Calculated properties

C1 Ge3 Nb2 Si2 (Amm2) / PET-OMat-S (machine-learned potential) / volume per atom: 19.0 Å3/atom
Al1 N2 O1 Ta1 (Fmmm) / DFT-PBE / volume per atom: 12.2 Å3/atom
sodium cadmium antimonide (NaCdSb) (Pnma), (100)-plane biaxial strain: -2.4% / DFT-PBEsol / ΔE vs. the undeformed cell: 8.558 meV per atom / mean biaxial stress (tension positive): -2.283 GPa
PbSnO3 (Amm2) / DFT (LDA) / theoretical bandgap: 1.11 eV; vs measured: PbSnO3 (Fd-3m): band gap 2.8 eV (powder, UV-vis diffuse reflectance)
Mg-Tm-Mn compound Mg2TmMn9 (P6_3/mmc) / DFT-PBE / formation enthalpy: 0.13 eV atom⁻¹
InS (indium monosulfide) (P6_3/mmc), optimized from the NiAs prototype / PET-OMat-S (machine-learned potential) (remark: doubtful: it includes the strain energy of another functional's geometry) / ΔE relative to P63/mmc: 193.4 meV per atom
FeMnPtNi (Pmmm), +3% biaxial strain in the (001) plane, other dimensions held / DFT-PBEsol / average nearest-neighbor distance: 2.626 Å / shortest Ni–neighbor distance in the first coordination shell: 2.626 Å / largest Ni–ligand distance in the first coordination shell: 2.659 Å
CsSrBr3 (cesium strontium bromide) (Pnma) / DFT (LDA) / conduction-band effective mass: 0.31 m0
Co2NiAl6 (P-3m1) / DFT-PBEsol / theoretical bandgap: 0.00 eV
As1 Mn2 P1 S6, two-dimensional crystal, +6% equibiaxial in-plane strain / hybrid DFT (HSE06) / largest local spin magnetic moment μ_spin: 4.323 μ_B
iron cobalt boride (FeCoB2) (I-4m2), -1% axial strain in the [100] direction / DFT-PBEsol / density of states within about 0.2 eV of the Fermi energy: 0.566 states/eV per atom / degree of spin polarisation around E_F: -42.61 % / largest local spin magnetic moment μ_spin: 1.470 μ_B / ΔE vs. the undeformed cell: 0.744 meV per atom / uniaxial stress σ (positive in tension): -3.126 GPa
Ca2 Sb2 Te5 (P-3m1) / PBE+D3(BJ) / volume per atom: 31.5 Å3/atom
gold indium chloride (AuInCl4) (C2/m) / PBE+D3(BJ) / cell parameter a: 11.69 Å / unit cell dimension b: 3.799 Å / unit-cell parameter c: 7.031 Å / calculated density: 4.887 g/cc / average nearest-neighbor distance: 2.564 Å / conventional unit cell angle β: 99.23 deg
Au (gold) / rSCAN / density of states within about 0.2 eV of the Fermi energy: 0.271 states/eV per atom / average Fermi velocity: 14.25 10⁵ m/s
Ni-Ag-Cu compound NiAgCu2 (R3m) / EAM (force field) / polycrystalline shear modulus in the Voigt-Reuss-Hill approximation: 28.23 GPa / Young's modulus (Voigt–Reuss–Hill average): 78.37 GPa / elastic stiffness c11: 159.2 GPa / elastic stiffness c12: 92.80 GPa / elastic stiffness c13: 86.48 GPa / elastic stiffness c33: 208.4 GPa
CdPbO2 (P21/m) / DFT-PBEsol / volume per atom: 18.7 Å3/atom
cadmium mercury zinc sulfide (Cd3HgZn2S6) (P3m1) / PET-MAD-S 1.6 (machine-learned potential) / lowest ω_opt(Γ) (< 0 if imaginary): 21.74 1/cm
Sb2S3, sheet / HSE06@PBE / electron affinity (EA): 4.86 eV
ZnLa2P2Te (P-6m2), +1.5% biaxial strain in the (0001) plane, other dimensions held / DFT-PBEsol / theoretical bandgap: 1.19 eV
ordered Mo0.5W0.5S2, two-dimensional crystal / HSEsol / theoretical E_g^dir: 2.280 eV
Mo3AlC2 MAX phase / PET-OMAD-S (machine-learned potential) / volume per atom: 12.1 Å3/atom
CaO (calcium oxide), two-dimensional crystal / SCAN / electron affinity (EA): 1.06 eV
Ni-Al compound NiAl7 (I4/mmm), (001)-plane biaxial strain: +1.2% / DFT-PBE / density of states within about 0.2 eV of the Fermi energy: 0.322 states/eV per atom
SrHfMo2P6 (Pma2), +1% biaxial strain in the (001) plane / PET-OMAD-S (machine-learned potential) / volume per atom: 17.4 Å3/atom
Fe1 Mn1 O6 P2 (R3), (0001)-plane biaxial strain: -1% / DFT-PBE / largest local spin magnetic moment μ_spin: 3.900 μ_B / ΔE vs. the undeformed cell: 0.923 meV per atom / mean biaxial stress (tension positive): -0.954 GPa
rock-salt PbSe (Fm-3m) / MACE-MPA-0 (machine-learned potential) / aggregate compressional wave velocity V_P: 3.047 km s⁻¹ / transverse acoustic velocity v_T in polycrystalline form: 1.673 km s⁻¹ / Debye temperature (elastic): 178.3 K; vs measured: longitudinal speed of sound 3200 m/s (300 K, ultrasonic pulse-echo), transverse speed of sound 1750 m/s, or 1.75 km/s (300 K, ultrasonic pulse-echo), Debye temperature 138 K (200 K, calorimetric)
Al1 Br2 Cl2 Cu1 (Cm), using the CuGaCl2Br2 cell parameters / PBEsol0 / theoretical E_g^dir: 3.827 eV; vs measured: unstrained Al1 Br2 Cl2 Cu1 (alloy, P-42c): optical gap 4.39 eV (diffuse reflectance onset)
iridium nickel germanide (IrNiGe) (P6_3/mmc) / SevenNet-l3i5 (machine-learned potential) / volume per atom: 13.1 Å3/atom
trigonal selenium, -4.5% axial strain in the [1-100] direction / PBE+D3(BJ) / ΔE vs. the undeformed cell: 4.214 meV per atom / uniaxial stress σ (positive in tension): -1.210 GPa
Ge1 Sr2 Te3 (P-3m1) / DFT-PBE / conduction-band effective mass: 0.22 m0
Ir-Sn compound Ir5Sn7 (I4mm), (001)-plane biaxial strain: -4.5% / DFT-PBE / cell parameter a: 8.275 Å / unit-cell parameter c: 6.798 Å / calculated density: 12.79 g/cc / average nearest-neighbor distance: 2.607 Å / shortest Sn–neighbor distance in the first coordination shell: 2.549 Å / largest Sn–ligand distance in the first coordination shell: 3.399 Å
Nb2O5 (niobium pentoxide) (Pbam) / DFT-PBE / ΔE relative to I4/mmm: -71.21 meV per atom